Calculated properties

| compound | symmetry | case | theory | remark | volume [Å³/atom] | experiment |
|---|---|---|---|---|---|---|
| NbIrCoCu | F-43m | - | r2SCAN | - | 14 | - |
| CoNiSi2 | Pmn21 | - | GFN1-xTB (tight binding) | - | 13 | - |
| Zn2TiO4 | P4122 | - | PBEsol | - | 11 | volume = 10.81 Å³/atom (diffraction) |
| MnH2 | I4/mmm | P = 10 GPa | r2SCAN | not the ground state | 6 | - |
| Co3Sn4 | C2/m | no spin | PBEsol | - | 17 | - |
| La2Ni3MnSn4 | P-4m2 | - | HSE06 | not the ground state | 21 | - |
| FeZn3O4 | Amm2 | spins parallel | PBEsol+U | - | 11 | - |
| Ti5Cu3Co2 | P3m1 | - | PBEsol | - | 14 | - |
| 2H-NbS2 | - | uniaxial strain ∥ [11-20]: -1% | rev-vdW-DF2 | - | 19 | - |
| CePt | Pm-3m | - | PET-OMat-S (machine-learned potential) | - | 23 | CePt (Cmcm): volume = 23.78 Å³/atom (diffraction) |
| Hg2Cd4S3Se3 | P3m1 | - | Stillinger-Weber (force field) | - | 26 | - |
| Yb3Ag2HgGe3 | Imm2 | - | r2SCAN | - | 21 | - |
| MgPtNiIn | F-43m | -1% uniaxial strain along [111] | PET-OMAD-S (machine-learned potential) | - | 15 | - |
| LaAuAl | P-6m2 | - | rSCAN | - | 24 | - |
| HfTi4N | C2/c | - | r2SCAN | - | 16 | - |
| ZrMoSe2Te2 | P-3m1 | - | r²SCAN+rVV10 | - | 25 | - |
| Lu4CS3 | Cmmm | - | PBEsol | - | 18 | - |
| Ti8NiCd3 | P4/mmm | - | PET-OMat-S (machine-learned potential) | - | 18 | - |
| Tl2PbBr4 | C2/m | -1.2% uniaxial strain along [100] | mBEEF | - | 38 | - |
| FePt4PdSb | P4/mmm | - | SevenNet-0 (machine-learned potential) | - | 17 | - |
| Al7PSb6 | I-4m2 | - | PET-MAD-S 1.6+D3(BJ) (machine-learned potential) | - | 28 | - |
| NiS2 | P63mc | - | HSE06+D3(BJ) | - | 15 | NiS2 (Pa-3): volume = 15.33 Å³/atom (diffraction) |
| GeBi2S2Te2 | Imm2 | - | PET-MAD-S 1.6 (machine-learned potential) | - | 30 | - |
| Mg4RhPd2Ag | R-3m | - | PBEsol | - | 16 | - |
| ordered Mg0.25Cd0.75O | Pmmm | biaxial ε_∥ = -1.5%, (001) plane | HSE06 | - | 12 | - |
| HfZr2O | C2 | P = 12 GPa | CHGNet 0.3.0 (machine-learned potential) | - | 17 | - |
| AuCu5 | P-62m | - | PET-MAD-S 1.6 (machine-learned potential) | - | 13 | - |
| CaPdAgSi2 | I-4m2 | - | WC | - | 18 | - |
| WNi4Al3 | I4/mmm | +2% uniaxial strain along [001] | EAM (force field) | - | 14 | - |
| C2H8N4O3 | P2_1/c | P = 2 GPa | HSE06+D3(BJ) | - | 8 | C2H8N4O3 (P21/c) at ambient pressure: volume = 8.65 Å³/atom (293 K, diffraction) |
| Zr6Zn7 | R-3m | - | HSE06 | - | 18 | - |
| RbOsBr6 | R-3m | at 1 GPa | r2SCAN | - | 34 | - |